Ru2BiO6 [P-31m], +3% biaxial strain in the (0001) plane / r2SCAN / spectral reflectance at 589 nm: 19.12 % / index of refraction at 589 nm: 2.288 / index of refraction at 193 nm: 1.940 / imaginary refractive index (193 nm): 1.625
ScTaPt4Ga2 [#187] / HSE12s+SOC / DOS near E_F (about ±0.2 eV): 0.339 states/eV per atom
Pd6BiAs [#166] / MS1 / DOS near E_F (about ±0.2 eV): 0.618 states/eV per atom
cubic perovskite CaVO3 / PBEsol (remark: doubtful) / magnetization M: 0.1 Bohr magnetons per atom
Sn4S6SeTe [#160], strained +5.4% in shear between [11-20] and [0001] / PBE0 / theoretical E_g: 1.6 eV
Cu2ZnGeSTe3 [#38] / WC / mean atomic volume: 25 Å³ per atom
xenon [#229] / HSE06+D3 / theoretical lowest direct bandgap: 7.379 eV / structural energy difference ΔE relative to the fcc phase: 4.55 meV atom⁻¹; vs measured: Xe (Fm-3m): band gap = 9.33 eV (limit of the j=3/2 exciton series)
GeTiO3 [#99] / LAK / theoretical lowest direct bandgap: 3.047 eV
TaSe2 [R-3m] / BEEF-vdW / mean atomic volume: 24 Å³ per atom; vs measured: TaSe2 (P63/mmc): volume = 21.75 Å³/atom (diffraction)
V2MoSe4Te2 [#187] / HSE06 / DOS near E_F (about ±0.2 eV): 0.124 states/eV per atom / degree of spin polarisation around E_F: 14.50 % / maximum site-projected spin moment: 1.365 μ_B
PdCu2Al [P4/mmm] / AM05 (remark: doubtful: it includes the strain energy of another functional's geometry) / ΔE_f: -0.4 eV per atom
LaAuZnSb2 [P3m1], on the lattice of LaAuZnAs2 / HSE06 / DOS near E_F (about ±0.2 eV): 0.056 states/eV per atom
PbTi2SnO6 [#38], uniaxially strained by -0.5% along [100] / r2SCAN / theoretical E_g: 1.6 eV
InGa4P4Sb [#44], biaxially strained by -1% in the (001) plane / r2SCAN / strain energy: 1.783 meV atom⁻¹ / half-trace of the in-plane stress tensor (compression negative): -1.243 GPa
AlInB8P6Sb4 [Pm], -1% uniaxial strain along [010] / M06-SX / theoretical E_g: 0.7 eV
V2WN3 [#143], biaxially strained by +2% in the (0001) plane / LAK / DOS near E_F (about ±0.4 eV): 0.624 states/eV per atom
Ta2V [#139] / PBEsol / c13: 163.8 GPa / c33: 289.7 GPa / c44: 53.34 GPa / Poisson's ratio ν_H in the Hill approximation: 0.373 / aggregate compressional wave velocity V_P: 4.424 km s⁻¹ / S-wave velocity of the polycrystalline material: 1.990 km s⁻¹
CH4N2Se [#18] / N12 / electron effective mass m*: 1.40 m₀
CoPt [#129] / EAM (force field) (remark: without LO-TO splitting) / highest phonon wavenumber at q = 0 (without LO–TO splitting): 273 cm-1
Na2TlNbO4 [#121], biaxially strained by -1% in the (110) plane / r2SCAN / electron effective mass m*: 0.65 m₀
KYIn2Cl6 [#146] / LDA (remark: doubtful: it includes the strain energy of another functional's geometry) / ΔE_f: -1.8 eV per atom
rubidium oxide [#166] / PBEsol (remark: doubtful) / Poisson's ratio ν_H in the Hill approximation: 0.255
Zr2NiAs2 [#194] / HSE06 / theoretical E_g: 0.0 eV
GaFeTa2O8 [#8] / PBEsol / ΔE_f: -2.4 eV per atom
LiNaPb2Cl6 [#146] / SevenNet-l3i5 (machine-learned potential) / c44: 8.88 GPa / Poisson's ratio ν_H in the Hill approximation: 0.321 / aggregate compressional wave velocity V_P: 2.716 km s⁻¹ / S-wave velocity of the polycrystalline material: 1.395 km s⁻¹ / Debye temperature (elastic): 153.1 K
Pt2ZnSi [#11] / MACE-MPA-0 (machine-learned potential) / mean atomic volume: 16 Å³ per atom
Cd2CrAlO5 [#46] / PBE+U / mean atomic volume: 12 Å³ per atom
SrLi2O2 [#141] / MACE-MPA-0 (machine-learned potential) / ΔE_f: -2.1 eV per atom
Mg2CuAlSe4 [I-42m] / vdW-DF / hole conductivity effective mass (directional harmonic mean): 1.019 m₀ / G_VRH: 19.25 GPa / E_Hill: 50.85 GPa / c11: 62.92 GPa / c12: 39.63 GPa
ordered AuMg0.5Zn0.5 [#123] / r2SCAN / mean atomic volume: 16 Å³ per atom
carbon diselenide [#167], at 1 GPa / GLLB-SC / theoretical E_g: 3.2 eV
orthorhombic perovskite yttrium scandate, uniaxially strained by +1% along [100] / DD-PBE0 / energy at which optical absorption first reaches 10 per micrometre: 6.920 eV / spectral reflectance at 589 nm: 10.88 % / index of refraction at 589 nm: 1.984 / imaginary refractive index (589 nm): 0.000 / index of refraction at 193 nm: 2.504 / imaginary refractive index (193 nm): 0.000